First-principles data

GeSi2O6 (C2, monoclinic) by GGA-PBE → volume 13.7 Å³ per atom
SrCaPbTiO6 (I-4, tetragonal) by GGA-PBEsol → volume 12.8 Å³ per atom
HfTiN2 (P-6m2, hexagonal) by MACE-MPA-0 (machine-learned potential) → volume 10.6 Å³ per atom
InGaMgO4 (R3m, rhombohedral) by GGA-PBEsol → volume 11.7 Å³ per atom
Ge3Sn3N8 (Pm) by GGA-PBEsol → volume 14.4 Å³ per atom
HgSnN2 (R3m, rhombohedral) by GGA-PBEsol → volume 16.2 Å³ per atom
CdHgSeTe (P3m1, trigonal) by GGA-PBEsol → volume 31.6 Å³ per atom
In4AsN3 (P-43m, cubic) by GFN1-xTB (tight binding) → volume 19.4 Å³ per atom
silicon (Si) by PW91 → volume 20.5 Å³ per atom [experimental value: volume 20.02 Å³/atom (300 K, diffraction)]
Al3GaP4 (P-43m) by GFN1-xTB (tight binding) → volume 21.7 Å³ per atom
MgLu2Ga (Fm-3m, cubic) by SevenNet-0 (machine-learned potential) → volume 23.2 Å³ per atom
gallium antimonide (GaSb) (P4/nmm, tetragonal) by GGA-PBEsol (remark: doubtful: it relaxed to a cell whose proportions differ from the given one's by over 8%) → volume 23.8 Å³ per atom